* Sr2RuSnO6 in I4/m, +4.5% uniaxial strain along [110]: GGA-PBE electronic density of states near the Fermi level (within about 0.2 eV) 0.397 states/eV per atom, electron spin polarization in an energy window around E<sub>F</sub> -99.57 %, highest spin moment of any atom 1.360 Bohr magnetons
* Y<sub>2</sub>ScAlO<sub>6</sub> in P-6m2, no. 187: AM05 V/N 12.6 Å3/atom
* Si2N2O in Cmc21, +2% uniaxial strain along [100], other dimensions held: GGA-PBE conduction-band effective mass 0.45 m_e
* Sc5AlN6 in P31m: r²SCAN harmonic average of the effective mass of holes over crystal directions 0.390 m_e
* tetragonal zirconium oxide, +2% uniaxial strain along [100]: GW (G0W0@PBE) theoretical minimum direct band gap 5.537 eV [observed: ZrO2 (tetragonal, P42/nmc): smallest direct gap = 5.87 eV (film, nanostructure, 5 nm layers in Al2O3 nanolaminate, Al2O3 absorption subtracted, optical transmission and reflection)]
* Ba2BiTaO6 in R-3, +2% uniaxial strain along [0001]: PBE0@PBE theoretical band gap 4.42 eV [observed: Ba2BiTaO6 (R-3): band gap = 3.2 eV (film, 40 nm, optical absorption)]
* PtPd<sub>2</sub> in I4/mmm, no. 139: GGA-PBE electronic density of states near the Fermi level (within about 0.2 eV) 2.069 states/eV per atom, mean Fermi velocity ⟨v<sub>F</sub>⟩ 2.835 10⁵ m/s
* TiWRuPt in P4mm: GGA-PBEsol V/N 15.1 Å3/atom
* SiO<sub>2</sub> (silicon dioxide) in P2<sub>1</sub>3, no. 198: DFT-LDA (remark: doubtful) V/N 14.4 Å3/atom [observed: volume = 15.29 Å³/atom (diffraction)]
* In<sub>6</sub>P<sub>5</sub>As in P3m1, no. 156: GGA-PBEsol incompressibility 65 GPa
* ZrTiS<sub>4</sub> in P2<sub>1</sub>/m, no. 11: B3LYP theoretical minimum direct band gap 1.931 eV
* Au4Ga7Al in Amm2: GGA-PBEsol formation energy from the elements -0.30 eV/atom